Simulation summary

With r²SCAN, we obtain for Pt5Ni (I4/mmm, no. 139) a largest atomic moment of 1.14 μB, a magnetisation of 0.30 T, a size of the spin polarisation at Fermi level of 17 % and a lead of parallel spins over the best other order of 14 meV per magnetic atom. Calculations on ordered In0.5Ga0.5N (Pna21, no. 33) with HISS yield a theoretical band gap by HISS of 2.50 eV and a theoretical excess of the least direct gap over the band gap by HISS of 0.00 eV. Experimentally, In0.5Ga0.5N (alloy, wurtzite, P63mc) has a band gap of 1.75 eV (film, 295 K, optical absorption). With r²SCAN+rVV10, we obtain for NaSiTe2 (P-1, no. 2) a formation energy of -0.53 eV per atom. With r²SCAN, we obtain for a (100)-oriented surface of TaIr2O6 (P42/mnm, no. 136) a work function of 5.94 eV.